First-principles data

## orthorhombic sodium rhodanide (Pnma)
r2SCAN+rVV10 results
net magnetization: 0.0 μB/atom

## cubic ScTc₂W (Fm3̄m)
r2SCAN meta-GGA results
mean atomic volume: 16 Å³/atom

## SrCa(CO3)2 (Pmc21)
r2SCAN+rVV10 results
mean atomic volume: 12 Å³/atom
measured: volume 12.24 Å³/atom (diffraction)

## (010)-oriented orthorhombic B₂RuV₂ surface (Cmmm)
r2SCAN meta-GGA results
γ_surf: 3.5 J m-2